Calculated properties

According to LAK, YLu₂ScO₆ in R3, rhombohedral (biaxial ε∥ = +1%, (112̄0) plane) has a computed band gap of 4.6 eV.
At the MACE-MPA-0 (machine-learned potential) level, PdTe2 in P-3m1 (+1% uniaxial strain along [1-100]) shows a volume of 25 Å³ per atom. Measurements on unstrained PdTe2 (P-3m1) find a volume of 23.90 Å³/atom (113 K, diffraction).
At the PBE level, NaSr₂OsS₆ in Fm3̄m, cubic shows a volume of 23 Å³ per atom.
According to GFN1-xTB (tight binding), CSi3 in P-4m2 has a shear modulus (Hill average) of 67.47 GPa, a Young's modulus (Hill average) of 172.4 GPa, an elastic constant C11 of 222.3 GPa, an elastic constant C12 of 72.98 GPa, an elastic constant C13 of 94.70 GPa and an elastic constant C33 of 192.5 GPa.
According to PBE, Pb₂BiTaO₆ in Amm2, orthorhombic (biaxial ε∥ = -2.25%, (001) plane) (remark: doubtful) has a hole mass (harmonic mean over directions) of 0.806 m_e.
According to PBE, Mg₂TiGeO₆ in R3, rhombohedral has a computed band gap of 3.2 eV.
According to r2SCAN, In2O2Te in I4/mmm (on the lattice of Bi2O2Te) has a mean distance to the nearest neighbour of 2.502 Å and a mean distance from the In site to its 4 nearest neighbours of 2.234 Å.
According to PBE, YScAlN3 in P3m1 (remark: without LO-TO splitting) has a top optical phonon of 649 cm⁻¹.
At the PBE level, WZr₃Si₄ in Pm, monoclinic shows a volume of 17 Å³ per atom.
According to PBE+D3(BJ), Ga2TeSe in P-3m1 (+2% biaxial strain in the (0001) plane) has an energy relative to the unstrained cell of 5.821 meV/atom and a mean in-plane stress, positive in tension of 1.751 GPa.
At the AM05 level, face-centered cubic Au shows a volume of 17 Å³ per atom. In the lab, Au (Fm-3m) shows a volume of 16.88 Å³/atom (293 K, diffraction).
According to r2SCAN, Nb₅N₆ in P6₃/mcm, hexagonal (biaxial ε∥ = +3%, (0001) plane) has a density of states within about 0.4 eV of the Fermi level of 0.325 states/eV per atom, an energy relative to the unstrained cell of 34.43 meV/atom and a mean in-plane stress, positive in tension of 15.94 GPa.
At the r2SCAN level, Ti2NbCo8Cu in Pmm2 shows a lattice constant a of 4.627 Å, a lattice constant b of 4.632 Å, a lattice constant c of 6.569 Å, a density of 8.534 g/cm³, a mean distance to the nearest neighbour of 2.419 Å and a shortest distance from Co to its first shell of neighbours of 2.290 Å.
According to PET-OMat-S (machine-learned potential), CoPtGeSi in P21 (remark: without LO-TO splitting) has a top optical phonon of 375 cm⁻¹.
At the MACE-MPA-0 (machine-learned potential) level, CuCo2O4 in R3m (+1% uniaxial strain along [0001]) shows a volume of 10 Å³ per atom.
According to LDA, graphite (C) in P6₃/mmc, hexagonal (biaxial ε∥ = +3%, (0001) plane) (remark: doubtful) has a lowest optical phonon at the zone centre (negative if imaginary) of 36.21 cm⁻¹.
According to PBE+D3(BJ), Zr₂S₂SeTe in Pm, monoclinic has a mean distance from the Zr site to its 6 nearest neighbours of 2.694 Å.
According to PET-OMat-S (machine-learned potential), Au₂NiAg in F4̄3m, cubic (remark: doubtful: the cell is unstable against strain in DFT) has an elastic constant C11 of 118.8 GPa, an elastic constant C12 of 139.8 GPa and an elastic constant C44 of 55.10 GPa.
According to r2SCAN, Na₂PbSnO₄ in P6̄m2, hexagonal (remark: doubtful: it includes the strain energy of another functional's geometry) has an energy of formation of -1.5 eV per atom.
According to PBE+D3, AlIn₃SbN₃ in R3m, rhombohedral has a density of states within about 0.2 eV of the Fermi level of 0.300 states/eV per atom.
At the PBEsol level, a freestanding sheet of H₂ZnO₂ (biaxial in-plane strain ε = +2%) (remark: without LO-TO splitting) shows a top optical phonon of 3773 cm⁻¹.
According to SevenNet-0+D3(BJ) (machine-learned potential), Cd₃In₂GeO₈ in Cm, monoclinic (remark: without LO-TO splitting) has a top optical phonon of 710 cm⁻¹.
At the PBE level, Sr₃Ti₂HfO₉ in P4/mmm, tetragonal (biaxial ε∥ = +2.25%, (001) plane) shows a lattice constant a of 4.116 Å, a lattice constant c of 11.85 Å, a density of 5.636 g/cm³, a mean distance to the nearest neighbour of 2.159 Å, a shortest distance from O to its first shell of neighbours of 1.912 Å and a longest distance from O to its first shell of neighbours of 2.078 Å.
According to LDA, Mo₅TiN₆ in P3̄m1, trigonal (in the unit cell of Hf₅TiN₆) has a density of states within about 0.4 eV of the Fermi level of 0.793 states/eV per atom.